Computed values

Measurements on Au (Fm-3m) find a volume of 16.96 Å³/atom (diffraction). According to PET-MAD-S 1.6 (machine-learned potential), Au [Im3̄m] has a volume of 17.8 Å³/atom.
According to GW (G0W0@PBE), CsSbF6 [R-3] has a computed band gap of 9.57 eV.
Experiment gives unstrained HfSiO4 (amorphous) a band gap of 6.0 eV. At the HSE06 level, HfSiO₄ [Cmmm] (+1.2% biaxial strain in the (001) plane) shows a computed band gap of 3.36 eV.
According to PBEsol, CdZnSn2O6 [R3] has a hole mass (harmonic mean over directions) of 2.500 m_e.
At the MACE-MPA-0 (machine-learned potential) level, an ultrathin sheet of WSeTe (+4.5% biaxial strain in its plane) shows a lowest optical phonon at the zone centre (negative if imaginary) of 123.0 cm⁻¹.
In the lab, unstrained InSb (F-43m) shows a volume of 34.12 Å³/atom (diffraction). At the PBE level, wurtzite InSb [P6₃mc] (+3% biaxial strain in the (11-20) plane) shows a volume of 38.1 Å³/atom.
According to r2SCAN+D4, rhombohedral LaGaO₃ (+1.5% uniaxial strain along [0001], other dimensions held) has an electron effective mass of 0.47 m_e.
When InN (F-43m) is measured, the highest zone-centre phonon is 457 cm⁻¹ (film, Raman scattering). At the PBE level, rock-salt InN (remark: without LO-TO splitting) shows a highest zone-center phonon of 250 cm-1.
At the PBEsol level, ScInN₂ [R3̄m] shows a bulk modulus of 196 GPa.
Measurements on unstrained YNbO4 (C2/c) find a band gap of 4.1 eV. According to HSE06@PBE, YNbO4 [P2/c] (-1.5% biaxial strain in the (010) plane) has a computed smallest direct gap of 5.743 eV.
According to r2SCAN, an ultrathin sheet of BAs has an electron affinity of 4.12 eV.
At the PBE level, CdCl₂ [P4̄m2] (remark: doubtful: it includes the strain energy of another functional's geometry) shows an energy relative to the R-3m structure of 49.21 meV/atom.
At the PBEsol level, Al₂TaVO₈ [Cm] shows a density of 5.093 g/cm³, a mean distance to the nearest neighbour of 1.801 Å, a lattice constant a of 12.00 Å, a lattice constant b of 3.697 Å, a lattice constant c of 6.393 Å and a β of the conventional cell of 108.0 °.
According to PBEsol, LuCu₂Si₂ [I4/mmm] has a resistivity times mean free path, ρλ (along c) of 16.37 10⁻¹⁶ Ω m².
At the PBEsol level, LiBaGaP₂ [I4̄m2] shows a lattice constant a of 3.972 Å, a lattice constant c of 13.07 Å, a density of 4.443 g/cm³, a mean distance to the nearest neighbour of 2.634 Å, a shortest distance from Ba to its first shell of neighbours of 3.349 Å and a longest distance from Ba to its first shell of neighbours of 3.349 Å.
According to LDA, HfZrCl₈ [P2] (+2% biaxial strain in the (100) plane) has an electron effective mass of 3.21 m_e.
According to LDA, Sn₃Pb₃C₄Ge₂ [P3m1] (at 1.5 GPa) has a density of states within about 0.4 eV of the Fermi level of 0.203 states/eV per atom.
At the PBE level, YGaAl₄N₆ [Cm] (-0.5% biaxial strain in the (001) plane) shows a volume of 11.9 Å³/atom.
According to PBEsol, KCdI₃ [Pm3̄m] (on the lattice of KGeI3) has a density of states within about 0.2 eV of the Fermi level of 0.304 states/eV per atom.
At the BLYP level, CuBiNF [P3m1] (remark: without LO-TO splitting) shows a highest zone-center phonon of 565 cm-1.
At the GFN1-xTB (tight binding) level, NbWS₂Se₂ [P3m1] (-1.6% biaxial strain in the (0001) plane) shows a volume of 16.9 Å³/atom.
At the LDA level, LuAlO3 [R32] (remark: doubtful: it includes the strain energy of another functional's geometry) shows a formation energy of -3.47 eV/atom.
According to PBE+D3(BJ), CdI2-type PtSe₂ has a density of states at the Fermi level of 0.261 states/eV per atom.
At the r2SCAN+rVV10 level, HfTi2MoO8 [Imm2] shows a magnetic moment of 0.17 μB/atom.
At the PBE level, AgCu₃Ru₂S₆ [C2/m] shows a density of states within about 0.4 eV of the Fermi level of 0.672 states/eV per atom.
At the r2SCAN level, Li₃NbS₄ [P4̄3m] shows a volume of 27.9 Å³/atom.
According to PET-OMat-S (machine-learned potential), YTi2Si2 [P-3m1] (remark: without LO-TO splitting) has a highest zone-center phonon of 336 cm-1.
At the PBEsol level, Ga₇AlP₈ [P3m1] (-1% biaxial strain in the (0001) plane) shows a strain normal to the (0001) plane of 0.407 %.
At the LDA level, Sn2PbSi [P-4m2] shows a bulk modulus of 50 GPa.
According to PBEsol, CdMn₄S₅ [R3̄m] (+0.75% biaxial strain in the (0001) plane) (remark: doubtful) has an energy relative to the unstrained cell of 0.598 meV/atom.
At the PBE level, In₂GaAs₂Sb [Imm2] (+1.5% biaxial strain in the (001) plane, other dimensions held) shows an energy relative to the unstrained cell of 4.089 meV/atom and a mean in-plane stress, positive in tension of 1.461 GPa.
At the WC level, W2CoGa [Fm-3m] shows a magnetic moment of 0.29 μB/atom.